First-principles data

[SevenNet-0 (machine-learned potential)] AlB2-type chromium diboride: elastic constant C44 = 22.13 GPa, Poisson's ratio (Hill average) = 0.432, longitudinal speed of sound in a polycrystal = 8.108 km/s, transverse speed of sound in a polycrystal = 2.806 km/s, elastic Debye temperature = 481.6 K [observed: C44 143.1 GPa (single crystal, 300 K, rectangular parallelepiped resonance), Poisson's ratio 0.207 (300 K, Hill average of measured elastic constants), Debye temperature 690 K (calorimetric, corrected for antiferromagnetic magnon contribution, low-temperature heat capacity)]
[DFT-PBEsol] magnesium aluminum silicide (Mg2AlSi2) in Immm: density of states within about 0.2 eV of the Fermi level = 0.352 states/eV per atom